HSE06@PBE predicts that Ge$_2$CO$_2$ [I$\bar{4}$m2, #119] (-1.6% biaxial strain in the (001) plane) has a theoretical energy gap of 2.84 eV.
PET-MAD-S 1.6 (machine-learned potential) gives Sn [P6$_3$/mmc, #194] a softest optical mode frequency at q = 0 (negative if unstable) of 30.33 cm^-1.
PBEsol predicts that MgPtTiO$_4$ [Imma, #74] has a cell volume per atom of 11.9 Å3/atom.
PBE gives a two-dimensional crystal of WMoTe$_4$ (+1.5% biaxial strain in its plane) a theoretical energy gap of 0.00 eV.
PBE gives CoCu [C2/m, #12] a magnetization M of 0.82 μ_B/atom.
MACE-MPA-0 (machine-learned potential) gives Ba$_2$TiNbS$_6$ [P$\bar{3}$m1, #164] a C11 of 85.68 GPa, a C12 of 36.04 GPa, a C13 of 28.84 GPa, a C33 of 119.2 GPa and a C44 of 0.32 GPa.
PBE gives alpha-CsCl (+0.75% biaxial strain in the (001) plane) a cell volume per atom of 37.5 Å3/atom. Experiment gives unstrained CsCl (Pm-3m) a volume of 35.04 Å³/atom (diffraction).
WC gives HfZr3C2N2 [Cm] (-4.5% biaxial strain in the (001) plane) (remark: doubtful: the k-mesh, or the interpolation on it, may be too coarse) an electronic DOS in a window of about ±0.2 eV centered on the Fermi energy of 0.248 states/eV per atom.
MACE-MPA-0 (machine-learned potential) gives Ba$_2$PbSnO$_6$ [Fm$\bar{3}$m, #225] an isotropic shear modulus μ (Hill approximation) of 67.35 GPa, a Hill-averaged Young's modulus of 170.2 GPa, a C11 of 224.8 GPa, a C12 of 67.62 GPa, a C44 of 60.76 GPa and an isotropic Poisson ratio (VRH) of 0.264.
MACE-MPA-0+D3(BJ) (machine-learned potential) gives Bi2Sb2SeTe5 [R3m] (-1.5% biaxial strain in the (0001) plane) a cell volume per atom of 31.5 Å3/atom.
PBE+D3(BJ) gives SeBr$_4$ [P2$_1$2$_1$2$_1$, #19] a reciprocal of the direction-averaged inverse hole effective mass of 2.747 m₀.
LDA predicts that L10 FePt [P4/mmm, #123] has an electronic DOS in a window of about ±0.2 eV centered on the Fermi energy of 0.711 states/eV per atom, an average electron speed at the Fermi level of 4.662 10⁵ m/s, a degree of spin polarisation around E$_F$ of -18.08 % and a highest spin magnetic moment among all atomic sites of 2.670 μ_B. In experiments on it, the ordered moment is 2.8 μB (for Fe, by neutron diffraction, on a bulk sample).